Calculated properties

* SnO₂ (P3̄m1, trigonal): PET-OMat-S+D3(BJ) (machine-learned potential) cell volume per atom 13.7 A^3/atom; vs experimental value: SnO2 (P42/mnm): volume = 11.92 Å³/atom (diffraction)
* AlTaO₄ (Cmc2₁, orthorhombic): MACE-MPA-0 (machine-learned potential) cell volume per atom 12.2 A^3/atom; vs experimental value: AlTaO4 (C2/m): volume = 11.73 Å³/atom (diffraction)
* Ti₂V₃MoN₆ (P3m1, trigonal): vdW-DF-cx cell volume per atom 9.1 A^3/atom
* CsMnF₄ (P4/n, tetragonal): PBE+U cell volume per atom 17.8 A^3/atom; vs experimental value: volume = 17.45 Å³/atom (293 K, diffraction)
* Ge₃Si₃N₈ (R3, rhombohedral), -3.6% equibiaxial strain in (0001): DFT (PBEsol) cell volume per atom 10.0 A^3/atom
* WMoSe₄ (P6̄m2, hexagonal), +1.5% equibiaxial strain in (0001): PBE+D3(BJ) cell volume per atom 20.2 A^3/atom
* CuNiSb2 (P-3m1): DFT (PBE) cell volume per atom 18.8 A^3/atom; vs experimental value: volume = 18.26 Å³/atom (diffraction)
* Mg3N2O8 (P21/c), -2% uniaxial strain along [001]: PET-OMAD-S (machine-learned potential) cell volume per atom 10.4 A^3/atom
* Pt₄GeSi (C2/m, monoclinic): MACE-MPA-0 (machine-learned potential) cell volume per atom 15.8 A^3/atom
* ScTiCu₂ (P4/mmm, tetragonal), -1.2% equibiaxial strain in (001): MACE-MPA-0 (machine-learned potential) cell volume per atom 15.8 A^3/atom
* RuPd₂NiSi₄ (Pm, monoclinic): DFT (LDA) cell volume per atom 13.3 A^3/atom
* LaPd₂Ge₃ (P6/mmm, hexagonal): DFT (PBE) cell volume per atom 19.5 A^3/atom
* orthorhombic MgGeN₂ (Pna2₁, orthorhombic), -1% equibiaxial strain in (001): PET-OMat-S+D3(BJ) (machine-learned potential) cell volume per atom 11.6 A^3/atom
* Zn₅S₃SeTe (C222₁, orthorhombic): vdW-DF-cx cell volume per atom 22.3 A^3/atom
* Fe2SSe (P-6m2), at 4 GPa: PET-OMAD-S (machine-learned potential) cell volume per atom 12.4 A^3/atom
* Pd4PtGe (P-6m2): DFT (r2SCAN) cell volume per atom 15.2 A^3/atom
* rutile HfO₂ (P4₂/mnm, tetragonal), +1.5% equibiaxial strain in (001): PET-OMat-S (machine-learned potential) cell volume per atom 13.0 A^3/atom; vs experimental value: unstrained HfO2 (P21/c): volume = 11.53 Å³/atom (diffraction)
* NiCo₂PtAl₂ (P4̄m2, tetragonal): DFT (PBEsol) cell volume per atom 15.1 A^3/atom
* HfTa2NbN4 (P-6m2), +1.2% biaxial strain in the (0001) plane: DFT (PBEsol) cell volume per atom 10.8 A^3/atom
* Pb₂ZrTiO₆ (Fm3̄m, cubic): SevenNet-0 (machine-learned potential) cell volume per atom 13.7 A^3/atom
* Cu2TlTe2 (I4/mmm): DFT (r2SCAN) cell volume per atom 25.0 A^3/atom
* face-centered cubic Ir: DFT (PBE) cell volume per atom 14.5 A^3/atom; vs experimental value: volume = 14.15 Å³/atom (diffraction)
* InGaNSb (Pmc21), +1% uniaxial strain along [001]: DFT (r2SCAN) cell volume per atom 21.3 A^3/atom
* Ti (P6/mmm, hexagonal): SevenNet-l3i5 (machine-learned potential) cell volume per atom 17.0 A^3/atom; vs experimental value: Ti (P63/mmc): volume = 17.66 Å³/atom (diffraction)
* Ca₃ZnF₈ (Cmmm, orthorhombic): DFT (PBEsol) cell volume per atom 14.6 A^3/atom
* Sn₃Ge₃N₈ (P6̄, hexagonal), -3% equibiaxial strain in (0001): SevenNet-l3i5 (machine-learned potential) cell volume per atom 14.2 A^3/atom
* Pb₂BiNbO₆ (P4/mmm, tetragonal): DFT (PBEsol) cell volume per atom 15.0 A^3/atom
* CaMg₂Bi₂ (P3̄m1, trigonal): RPBE cell volume per atom 32.1 A^3/atom; vs experimental value: volume = 29.57 Å³/atom (173 K, diffraction)
* vacancy-ordered double perovskite Rb₂SnCl₆, +3% [110] uniaxial strain: DFT (PBEsol) cell volume per atom 29.0 A^3/atom; vs experimental value: unstrained Rb2SnCl6 (Fm-3m): volume = 28.94 Å³/atom (diffraction)
* AuAlSe₂ (P3m1, trigonal): DFT (PBEsol) cell volume per atom 24.7 A^3/atom
* ZnTaNbO6 (P42nm): DFT (PBEsol) cell volume per atom 11.4 A^3/atom
* parkerite-type Pd₃Bi₂Se₂: DFT (PBE) cell volume per atom 23.0 A^3/atom